Simulation summary

rev-vdW-DF2 predicts that B1 InN has a density of electronic states g(E) within roughly 0.4 eV on either side of the Fermi level of 0.254 states/eV per atom and an ω_max(Γ) of the simulation cell of 453.3 cm-1.
LAK predicts that a (11-20) slab of rhombohedral Mg2AsCl (R3m) (6.5 Å film) has a computed minimum direct band gap of 1.116 eV.
r2SCAN gives the (11-20) surface of CaCdGeP2 (P63mc) (5.9 Å film) an electron affinity of 4.74 eV.
PBEsol predicts that L12 Fe3Ni (Pm-3m) has a unit cell dimension a of 3.480 angstrom, a crystallographic density D_x of 8.917 g/cc, a mean nearest-neighbor separation of 2.460 angstrom and a shortest interatomic contact of 2.460 angstrom.
PBE predicts that orthorhombic Y2Al3In3N8 (Cmm2) has a one-third of the trace of the high-frequency dielectric tensor of 6.670.
r2SCAN gives the (100) surface of ZrSiSe (P4/nmm) (9.0 Å film) a mean nearest-neighbor separation of 2.650 angstrom, a slab thickness d between the centres of the outermost atoms of 7.538 angstrom and a shortest interatomic contact of 2.475 angstrom.
r2SCAN predicts that a 2D sheet of Sc4COCl4 has a work function Φ of 4.29 eV.
PBEsol gives a (11-20) slab of rhombohedral ordered Mg0.5Zn0.5O (R3m) (6.5 Å film) an E_vac − E_VBM of 5.62 eV.
r2SCAN predicts that monoclinic CaCdBi4O12 (Pm) has an E_f of -1.13 eV atom⁻¹.
r2SCAN gives cubic SrH2 (Fm-3m) a mean atomic volume of 16.6 Å³/atom. Experimentally, SrH2 (Pnma) has a volume of 14.93 Å³/atom (293 K, diffraction).
MACE-MPA-0 (machine-learned potential) gives the neutral point defect V_Ge (next to 1 Ge and 3 Si) in trigonal Ge2Si (P3m1) (24-atom cell, Ge-rich) a defect formation energy of 1.96 eV.
PBE predicts that a (110) slab of HP3-SiS2 (14.0 Å film) has a γ_surf of 0.56 J/m^2.
PBE predicts that a (001) slab of orthorhombic SrCaSi (Pnma) (13.5 Å film) has an E_vac − E_VBM of 1.59 eV.
RPBE gives the (11-20) surface of WC-type VN (P-6m2) (4.1 Å film) a work function Φ of 3.85 eV. Experiment gives VN (Fm-3m) a work function of 3.56 eV.
vdW-DF-C09 predicts that the point defect Ta_Zr in orthorhombic Zr2TiSnN4Cl4 (Fmm2) (1 in 6) has a computed widest gap in the density of states around E_F of 0.792 eV and a computed occupied-unoccupied gap of 0.000 eV.
SCAN predicts that the neutral point defect C_i in orthorhombic Re2AlB2 (Cmmm) (25-atom cell) has a density of electronic states g(E) within roughly 0.4 eV on either side of the Fermi level of 0.319 states/eV per atom.
MACE-MPA-0+D3(BJ) (machine-learned potential) gives a 2D sheet of 3R-MoSe2 (4 layers) an energy of cleavage of 0.52 J/m^2.
AM05 gives orthorhombic Na2GeS3 (Cmc21) (remark: doubtful: it includes the strain energy of another functional's geometry) an E_f of -0.78 eV atom⁻¹.
r2SCAN+rVV10 predicts that the point defect S_N (site 4 of 4) in α-Si3N4 (P31c) (1 in 16) has a M_tot per cell of 0.973 μB and a maximum local spin moment of 0.074 μB.
PBE predicts that rhombohedral AsP (R3m) has a computed band gap of 0.00 eV. In the lab, AsP (alloy, Cmce) shows a band gap of 0.23 eV (FTIR absorption).
PBEsol gives orthorhombic RbKS3 (Cmc21) a computed band gap of 1.31 eV.
HSE06@PBE gives a 2D sheet of orthorhombic Sb2Se3 (Pnma) (1 layer) a computed band gap of 1.33 eV. Measurements on bulk Sb2Se3 (orthorhombic, Pnma) find a band gap of 1.2 eV.
PBE+D3(BJ) gives a (100) slab of tetragonal AgCuIn2S4 (I-4) (8.4 Å film) (remark: doubtful: it includes the strain energy of another functional's geometry) a γ_surf of 1.05 J/m^2.
MACE-MPA-0 (machine-learned potential) predicts that Hf2TiSiO8 (I-4m2) has a mean atomic volume of 11.7 Å³/atom.
PBE gives monoclinic Mg3Cd2ZnO6 (C2/m) a ΔE_mix vs. C2/m Mg5ZnO6 and C2/m Cd5ZnO6 of 45.63 meV atom⁻¹ and a m_h* (harmonic average over directions) of 1.481 mₑ.
rSCAN gives a (110) slab of chalcopyrite ZnSnAs2 (I-42d) (6.2 Å film) an E_vac − E_VBM of 5.14 eV.
r2SCAN gives a (11-20) slab of rhombohedral Li5NCl2 (R-3m) (3.6 Å film) a mean nearest-neighbor separation of 2.048 angstrom, a slab thickness d between the centres of the outermost atoms of 2.116 angstrom and a shortest interatomic contact of 1.877 angstrom.
SevenNet-l3i5 (machine-learned potential) predicts that Mo2CuNiAl8 (P4/mmm) has a Hill-averaged shear modulus G_H of 45.06 GPa, an aggregate Young's modulus Y (VRH) of 119.2 GPa, an ω_max(Γ) of the simulation cell of 405.5 cm-1 and a ΔE_mix vs. I4/mmm MoCuAl4 and I4/mmm MoNiAl4 of -1.135 meV atom⁻¹.
PBEsol predicts that Li (Im-3m) has a VRH Poisson's ratio of 0.359. Measurements on it find a Poisson's ratio of 0.35 (298 K, Hill average of elastic constants measured by nanoindentation).
LDA gives a sheet of MnFePBr (Pmm2) (1 layer) (remark: doubtful: it includes the strain energy of another functional's geometry) an E_f of 0.02 eV atom⁻¹.
r2SCAN gives a (010) slab of orthorhombic Ta2O5 (Cmmm) (19.7 Å film) a computed band gap of 1.33 eV. As measured, bulk Ta2O5 (phase not stated) has a band gap of 4.1 eV (approximate value).
RPBE predicts that a (11-20) slab of rhombohedral CsLaNF (R3m) (5.8 Å film) (remark: doubtful) has a computed minimum direct band gap of 1.107 eV.